Computed values

formula, symmetry, system, theory, remark, result, experiment
ordered Cd0.25Zn0.75O, Amm2, -, WC, doubtful: the gap is so narrow that the bands may be inverted, hole mass (harmonic mean over directions) 0.203 m_e, -
SrCaAg2Cu2Si4, C222, -, MACE-MPA-0 (machine-learned potential), -, volume 18.7 Å³ per atom, -
Co4Al3Ge (cobalt aluminum germanide), P4/mmm, biaxially strained by -3% in the (001) plane, HISS, -, theoretical band gap 0.00 eV, -
SrCoCu2O4 (strontium cobalt copper oxide), P4/mmm, -, DFT-HSE06, -, volume 13.5 Å³ per atom, -
gray arsenic, R-3m, -2% axial strain in the [11-20] direction, r2SCAN+rVV10, -, "density of states within about 0.2 eV of the Fermi level 0.092 states/eV per atom; energy relative to the unstrained cell 2.441 meV/atom; uniaxial stress, positive in tension -1.755 GPa", -
Rb3SeO4F, P-43m, -, DFT-HSE06, -, theoretical band gap 5.98 eV, -
scheelite-type barium tungstate, -, -, HSE06+BSE, -, binding energy of the lowest direct exciton 2.046 eV; energy of the lowest bright exciton 4.152 eV; refractive index at 589 nm with excitons 1.963, refractive index 1.84
W-Al compound WAl5, R32, +1.2% axial strain in the [1-100] direction, EAM (force field), doubtful: it relaxed to a cell whose proportions differ from the given one's by over 8%; without LO-TO splitting, highest zone-center phonon frequency 274 cm⁻¹, -
AgZn2GaS4 (silver zinc gallium sulfide), I-42m, -, mTASK, -, hole mass (harmonic mean over directions) 0.921 m_e, -
delafossite LaCuO2, R-3m, biaxially strained by +2.4% in the (0001) plane, DFT-r2SCAN, without LO-TO splitting, highest zone-center phonon frequency 648 cm⁻¹, "unstrained LaCuO2 (3-layer polytype, R-3m): highest zone-centre phonon 652 cm⁻¹ (powder, Raman)"
Sr-Tl compound SrTl, Pm-3m, with the lattice vectors of SrCd, DFT-PBEsol, -, mean distance to the nearest neighbour 3.442 Å; mean distance from the Tl site to its 8 nearest neighbours 3.442 Å, -
Z phase (NbCrN), -, -, SOGGA, -, volume 10.8 Å³ per atom, volume 11.36 Å³/atom (diffraction)